{"compound": "rock salt cesium bromide", "observed": "CsBr (Pm-3m): highest zone-centre phonon = 76.39 cm⁻¹ (measured phonon dispersion)", "method": "PBE+D4", "remark": "without LO-TO splitting", "top optical phonon [cm-1]": 71}
{"compound": "Sc3YB2N6", "space_group": "Cm", "method": "LDA", "mean electron mass [m_e]": 1.25}
{"compound": "BaSrTi2O6", "space_group": "Pm", "system": "at 2 GPa", "method": "PET-OMAD-S (machine-learned potential)", "volume [Å³/atom]": 12}
{"compound": "MoSSe", "system": "nanosheet, +0.8% in-plane uniaxial strain perpendicular to the shortest lattice vector", "method": "LDA", "remark": "doubtful", "electron affinity [eV]": 4.5}
{"compound": "cubic double perovskite strontium zinc tungstate", "system": "P = 8 GPa", "observed": "Sr2ZnWO6 (Fm-3m) at ambient pressure: volume = 12.59 Å³/atom (diffraction)", "method": "PET-OMat-S (machine-learned potential)", "volume [Å³/atom]": 12}
{"compound": "orthorhombic calcium chromite (CaCr₂O₄)", "space_group": "Imma", "method": "PBEsol", "net moment [μB/atom]": 0.0}
{"compound": "tetragonal lithium hexafluoromolybdate(IV) (Li₂MoF₆)", "space_group": "P4₂/mnm", "method": "PBEsol0", "net moment [μB/atom]": 0.2}
{"compound": "Ba2LaNbO6", "space_group": "C2/m", "system": "+1% biaxial strain in the (001) plane", "method": "PBEsol", "lattice constant a [Å]": 10.58, "lattice constant b [Å]": 6.115, "lattice constant c [Å]": 6.128, "density [g/cm³]": 6.216, "mean distance to the nearest neighbour [Å]": 2.175, "shortest distance from Ba to its first shell of neighbours [Å]": 2.674}